First-principles data

Formula & Space group & System & Method & Remark & Result & lab value \\
\hline
CuK$_{4}$CsO$_{2}$Se & P4/mmm & -0.75% axial strain in the [001] direction & PBEsol & doubtful & average high-frequency dielectric constant 3.482; long-wavelength index of refraction (isotropic average) 1.866 & - \\
Li2AcBSe3S & Cm & - & PBEsol & - & average high-frequency dielectric constant 6.688; long-wavelength index of refraction (isotropic average) 2.586 & - \\
ordered In$_{0.25}$Al$_{0.75}$P$_{0.5}$As$_{0.5}$ & R3m & under 4 GPa pressure & SOGGA & - & average high-frequency dielectric constant 9.488; long-wavelength index of refraction (isotropic average) 3.080; birefringence (n$_{e}$ − n$_{o}$) 0.025 & - \\
AlCd$_{2}$AgTe$_{4}$ & I$\bar{4}$2m & under 3 GPa pressure & r2SCAN+D3(BJ)-ATM & - & average high-frequency dielectric constant 7.512; long-wavelength index of refraction (isotropic average) 2.741 & - \\
BiSbSiO$_{5}$ & Cm & - & r2SCAN & - & average high-frequency dielectric constant 4.439; long-wavelength index of refraction (isotropic average) 2.107 & - \\
InScYN$_{3}$ & P2/m & - & PBEsol & doubtful & average high-frequency dielectric constant 9.518; long-wavelength index of refraction (isotropic average) 3.085 & - \\
SnSi$_{2}$O$_{6}$ & C2 & - & r2SCAN+D3(BJ)-ATM & - & average high-frequency dielectric constant 2.689; long-wavelength index of refraction (isotropic average) 1.640 & - \\
ordered Ga$_{0.5}$Al$_{0.5}$BAs$_{2}$ & Amm2 & - & PBEsol & doubtful & average high-frequency dielectric constant 12.28; long-wavelength index of refraction (isotropic average) 3.504 & - \\
ordered In$_{0.5}$Ga$_{0.5}$AsO$_{4}$ & C2 & - & PBEsol & - & average high-frequency dielectric constant 3.077; long-wavelength index of refraction (isotropic average) 1.754 & - \\
Cs3KAg2P2 & Pm & - & r2SCAN+D3(BJ)-ATM & doubtful & average high-frequency dielectric constant 6.113; long-wavelength index of refraction (isotropic average) 2.473 & - \\
ScYLi$_{2}$Se$_{2}$S$_{2}$ & P2/m & - & EV93 & - & average high-frequency dielectric constant 6.349; long-wavelength index of refraction (isotropic average) 2.520 & - \\
ordered Mg$_{0.6}$Zn$_{0.4}$S$_{0.6}$Se$_{0.4}$ & R3m & - & r2SCAN+D3(BJ)-ATM & - & average high-frequency dielectric constant 4.687; long-wavelength index of refraction (isotropic average) 2.165; birefringence (n$_{e}$ − n$_{o}$) -0.066 & - \\
Li$_{6}$PN & P$\bar{3}$m1 & 2/2 superlattice & AK13 & - & average high-frequency dielectric constant 5.556; long-wavelength index of refraction (isotropic average) 2.357 & - \\
coesite (SiO2) & C2/c & +2.4% biaxial strain in the (100) plane & r2SCAN+D3(BJ) & - & average high-frequency dielectric constant 2.509; long-wavelength index of refraction (isotropic average) 1.584 & unstrained SiO2 (coesite, monoclinic, C2/c): refractive index 1.599 (at 589 nm); unstrained SiO2 (α-quartz, P3121): electronic permittivity 2.4 \\
Ca$_{3}$GeF$_{2}$ & Cmcm & at the lattice parameters of Ca$_{3}$SnF$_{2}$ & PBEsol & doubtful & average high-frequency dielectric constant 11.69; long-wavelength index of refraction (isotropic average) 3.419 & - \\
Lu$_{2}$Ba$_{2}$O$_{5}$ & Ima2 & - & PBEsol & - & average high-frequency dielectric constant 4.153; long-wavelength index of refraction (isotropic average) 2.038 & - \\
Ca$_{3}$LiTlO$_{4}$ & Cm & - & r2SCAN+D4 & - & average high-frequency dielectric constant 4.161; long-wavelength index of refraction (isotropic average) 2.040 & - \\
SrBaAsBr & R3m & - & r2SCAN & - & average high-frequency dielectric constant 5.220; long-wavelength index of refraction (isotropic average) 2.285 & - \\
Mg$_{3}$BeTe$_{3}$S & Cm & - & PBEsol & - & average high-frequency dielectric constant 5.796; long-wavelength index of refraction (isotropic average) 2.408 & - \\
HfSc$_{2}$BaO$_{6}$ & R3 & - & PBEsol & - & average high-frequency dielectric constant 4.682; long-wavelength index of refraction (isotropic average) 2.164; birefringence (n$_{e}$ − n$_{o}$) -0.067 & - \\
ordered Cs$_{1.5}$Rb$_{0.5}$CuP & Pm & under biaxial strain of -3.6% in the (100) plane, other dimensions fixed & r2SCAN+D4 & doubtful & average high-frequency dielectric constant 6.376; long-wavelength index of refraction (isotropic average) 2.525 & - \\
AlGaS$_{3}$ & Cc & - & PBEsol & - & average high-frequency dielectric constant 5.675; long-wavelength index of refraction (isotropic average) 2.382 & - \\
Sr$_{2}$RbO$_{6}$I & R$\bar{3}$ & - & PBEsol+D3(BJ) & - & average high-frequency dielectric constant 3.251; long-wavelength index of refraction (isotropic average) 1.803; birefringence (n$_{e}$ − n$_{o}$) 0.014 & - \\
RhSrKH$_{6}$ & F$\bar{4}$3m & - & HLE16 & - & average high-frequency dielectric constant 3.199; long-wavelength index of refraction (isotropic average) 1.788; birefringence (n$_{e}$ − n$_{o}$) 0.000 & - \\
ZnCdMgSe$_{2}$S & C2 & - & r2SCAN+D4 & - & average high-frequency dielectric constant 5.339; long-wavelength index of refraction (isotropic average) 2.311 & - \\
GaCdLiTe$_{3}$ & Cm & - & r2SCAN & doubtful & average high-frequency dielectric constant 7.052; long-wavelength index of refraction (isotropic average) 2.656 & - \\
ordered Rb$_{2}$Se$_{0.5}$Te$_{0.5}$ & R$\bar{3}$m & - & r2SCAN+D3(BJ) & - & average high-frequency dielectric constant 3.178; long-wavelength index of refraction (isotropic average) 1.783; birefringence (n$_{e}$ − n$_{o}$) 0.001 & - \\
Ag2Au2SnPbO4 & C2 & -1% biaxial strain in the (001) plane & PBEsol & doubtful & average high-frequency dielectric constant 9.925; long-wavelength index of refraction (isotropic average) 3.150 & - \\
Ti$_{2}$Ge$_{5}$C$_{7}$ & R3m & biaxially strained by -2.4% in the (0001) plane & PBEsol & doubtful & average high-frequency dielectric constant 11.16; long-wavelength index of refraction (isotropic average) 3.341 & - \\
BeTe & P4$_{2}$/mnm & +1% axial strain in the [110] direction & AM05 & - & average high-frequency dielectric constant 7.027; long-wavelength index of refraction (isotropic average) 2.651 & unstrained BeTe (F-43m): electronic permittivity 6.9, refractive index 2.65 (at 589 nm) \\
CdInAlSe3Te & P1 & +3.6% uniaxial strain along [100] & r2SCAN+D3(BJ)-ATM & - & average high-frequency dielectric constant 6.481; long-wavelength index of refraction (isotropic average) 2.546 & - \\
SrTeSO$_{6}$ & R3 & - & r2SCAN+D3(BJ)-ATM & - & average high-frequency dielectric constant 2.378; long-wavelength index of refraction (isotropic average) 1.542; birefringence (n$_{e}$ − n$_{o}$) 0.017 & - \\